First-principles data

In2GaAlSb4 (Cm, no. 8) | PET-MAD-S 1.6 (machine-learned potential) | lowest q = 0 optical phonon frequency ν_opt (minus sign if imaginary): 31.65 1/cm
4H-SiC (P63mc) | DFT (PBE) | lowest q = 0 optical phonon frequency ν_opt (minus sign if imaginary): 190.9 1/cm | mean electronic dielectric constant ε_∞: 7.125 [experiment: electronic permittivity 6.56 (4-layer polytype, in the basal plane, long-wavelength limit of Cauchy fit to measured indices)]
AgO4I (I-42m, no. 121) | vdW-DF-C09 | lowest q = 0 optical phonon frequency ν_opt (minus sign if imaginary): 77.48 1/cm
Tl2TeCl6 (Fm-3m, no. 225), +2% uniaxial strain parallel to [001] | PET-MAD-S 1.6 (machine-learned potential) | lowest q = 0 optical phonon frequency ν_opt (minus sign if imaginary): -46.66 1/cm
ordered Mg0.75Zn0.25O (Pm-3m, no. 221), pressure: 15 GPa | r2SCAN meta-GGA | lowest q = 0 optical phonon frequency ν_opt (minus sign if imaginary): 205.4 1/cm | mean electronic dielectric constant ε_∞: 3.347
Cs2Ca2Cl5Br (Cmmm, no. 65) | rev-vdW-DF2 | lowest q = 0 optical phonon frequency ν_opt (minus sign if imaginary): 13.92 1/cm
ordered Hf0.5Zr0.5 (P-6m2, no. 187), biaxially strained by -3% in the (0001) plane | DFT (PBEsol) | lowest q = 0 optical phonon frequency ν_opt (minus sign if imaginary): 68.29 1/cm
YPdSn (F-43m, no. 216) | DFT-LDA | lowest q = 0 optical phonon frequency ν_opt (minus sign if imaginary): 131.9 1/cm